Computed values

Formula; Space group; Theory; Shear modulus of a randomly oriented polycrystal [GPa]; Polycrystalline Young's modulus E [GPa]; ν (polycrystalline); C11 [GPa]; C12 [GPa]; C13 [GPa]; expt.
rock-salt MgS; Fm-3m; AM05; 54.1; 131; 0.214; 149; 40.4; 40.4; -
orthorhombic beryllium silicon nitride; Pna21, orthorhombic; vdW-DF2; 178; 415; 0.166; 477; 101; 60.2; -
Fe1 O4 V2; Fd-3m, cubic; revPBE; 40.0; 111; 0.392; 211; 153; 153; -
LiI; Fm-3m; RPBE; 9.92; 24.9; 0.253; 25.3; 12.5; 12.5; shear modulus = 10.89 GPa (rock salt, single crystal, 295 K, Hill average of single-crystal constants, ultrasonic pulse), Young's modulus = 27.45 GPa (NaCl structure, polycrystal, 298 K, Voigt-Reuss-Hill average of single-crystal constants, from single-crystal elastic constants), Poisson's ratio = 0.262 (NaCl structure, polycrystal, 298 K, Voigt-Reuss-Hill average of single-crystal constants, from single-crystal elastic constants), C11 = 28.5 GPa (NaCl type, 298 K, adiabatic), C12 = 14 GPa (300 K)
sodium bromate (NaBrO3); P213, cubic; MS2; 17.5; 44.0; 0.256; 56.4; 16.9; 16.9; shear modulus = 16.68 GPa (cubic, single crystal, 298 K, Hill average of single-crystal constants, adiabatic, ultrasonic pulse), Poisson's ratio = 0.263 (cubic, single crystal, 300 K, Hill average of single-crystal constants, adiabatic, ultrasonic pulse), C11 = 55.78 GPa (298 K, ultrasonic pulse superposition), C12 = 19.1 GPa (cubic, single crystal, 298 K)
zirconium tin carbide MAX phase; -; revPBE+D3; 92.0; 227; 0.236; 249; 66.3; 102; Young's modulus = 178 GPa
NaClO3; P213; revPBE+D3; 14.2; 36.2; 0.275; 52.4; 14.0; 14.0; shear modulus = 13.8 GPa (cubic, 298 K, Hill average of single-crystal constants, ultrasonic pulse), Poisson's ratio = 0.271 (cubic, 298 K, Hill average of single-crystal constants, ultrasonic pulse), C11 = 49.9 GPa (single crystal, 293 K, ultrasonic), C12 = 14.1 GPa (single crystal, 293 K, ultrasonic)
zinc-blende AlAs; F-43m; HSEsol; 44.3; 112; 0.262; 119; 58.2; 58.2; shear modulus = 44 GPa, Young's modulus = 116 GPa, Poisson's ratio = 0.3 (zincblende), C11 = 119.9 GPa (zincblende), C12 = 57 GPa (zincblende, 298 K)
beryllium (Be); P63/mmc, hexagonal; HSE06+D3; 184; 380; 0.0344; 351; 32.7; 3.8; shear modulus = 150 GPa (polycrystal), Young's modulus = 303 GPa (fiber), Poisson's ratio = 0.05 (hexagonal), C11 = 292 GPa (hcp, 298 K), C12 = 26.7 GPa (hcp, single crystal, 298 K), C13 = 14 GPa (hcp, single crystal, 298 K)
cubic barium fluoride; -; r2SCAN; 25.6; 67.5; 0.316; 94.2; 44.6; 44.6; shear modulus = 25.1 GPa (fluorite), Young's modulus = 65 GPa, Poisson's ratio = 0.31 (cubic, polycrystal, 293 K), C11 = 91.99 GPa (single crystal, 298 K), C12 = 41.48 GPa (cubic, single crystal, 293 K)
Mo2N; I41/amd; rev-vdW-DF2; 99.2; 269; 0.355; 568; 150; 241; Mo2N (fcc, Fm-3m): Young's modulus = 401 GPa (film, nanoindentation)
tetragonal TlInSe2; I4/mcm; optB86b-vdW; 15.0; 38.5; 0.283; 45.8; 18.2; 16.9; C11 = 42.11 GPa (single crystal, ultrasonic pulse-echo overlap), C12 = 12.59 GPa (single crystal, ultrasonic pulse-echo overlap), C13 = 8.93 GPa (single crystal, ultrasonic pulse-echo overlap)
alpha-boron suboxide; -; MS2; 223; 512; 0.146; 623; 126; 50.7; shear modulus = 207 GPa (polycrystal, 99% dense, pulse-echo ultrasound), Young's modulus = 484 GPa (polycrystal, 99% dense, pulse-echo ultrasound)
barium zinc fluoride (BaZnF4); Cmc21, orthorhombic; revPBE+D3; 22.4; 58.9; 0.318; 116; 39.1; 57.5; -
spinel zinc thiochromite; -; r2SCAN; 47.1; 121; 0.290; 145; 72.0; 72.0; -
Ti2GeC MAX phase; P63/mmc, hexagonal; PBE; 107; 260; 0.220; 286; 76.4; 95.4; -
niobium iron antimonide (NbFeSb); F-43m, cubic; r²SCAN0; 71.7; 165; 0.151; 208; 14.1; 14.1; -
cubic vanadium nitride; -; rev-vdW-DF2; 163; 420; 0.287; 647; 170; 170; "shear modulus = 142 GPa (NaCl type), Young's modulus = 357 GPa (NaCl type); VN (Fm-3m): Poisson's ratio = 0.256 (film, VRH average of measured elastic constants); VN (cubic, Fm-3m): C11 = 530 GPa (epitaxial single-crystal film on MgO(001), 1.2 um thick, SAW velocity directional variation), C12 = 121 GPa (epitaxial single-crystal film on MgO(001), 1.2 um thick, SAW velocity directional variation)"
cubic hafnium(IV) nitride; -; r²SCAN+D3; 129; 327; 0.265; 431; 132; 132; -
bismuth copper oxyselenide (BiCuOSe); P4/nmm, tetragonal; rVV10; 26.9; 72.0; 0.339; 133; 57.0; 54.3; Young's modulus = 76.5 GPa (298 K), Poisson's ratio = 0.25
Cr1 Na1 O6 Si2; C2/c, monoclinic; optB88-vdW; 73.0; 183; 0.252; 224; 88.9; 57.9; -
pyrochlore ytterbium titanate; -; r²SCAN+D4; 112; 285; 0.269; 371; 124; 124; -
B1 silver chloride; -; B3LYP; 7.63; 21.4; 0.404; 45.1; 33.4; 33.4; shear modulus = 8.03 GPa (isotropic average of measured elastic constants), Young's modulus = 20 GPa, Poisson's ratio = 0.413 (rock salt, 300 K, Hill average of single-crystal constants, ultrasonic pulse), C11 = 59.6 GPa (cubic, single crystal, 298 K), C12 = 36.2 GPa (single crystal, 293 K, ultrasonic)
huntite-type YAB; -; BEEF-vdW; 84.1; 219; 0.302; 375; 194; 85.0; C11 = 404.7 GPa (295 K, ultrasonic pulse-echo), C12 = 211.4 GPa (295 K, ultrasonic pulse-echo), C13 = 97.5 GPa (295 K, ultrasonic pulse-echo)
2H-tin disulfide; P-3m1, trigonal; PBEsol; 17.3; 42.0; 0.211; 122; 30.6; 5.9; -
rock salt barium selenide; -; r²SCAN+D3; 23.6; 59.2; 0.255; 94.0; 13.5; 13.5; -
Ag1 Ge1 Yb1; P-62m, hexagonal; SCAN; 37.8; 98.2; 0.297; 120; 51.3; 67.6; C11 = 61.8 GPa (ZrNiAl type, single crystal, 4.2 K, ultrasonic phase comparison)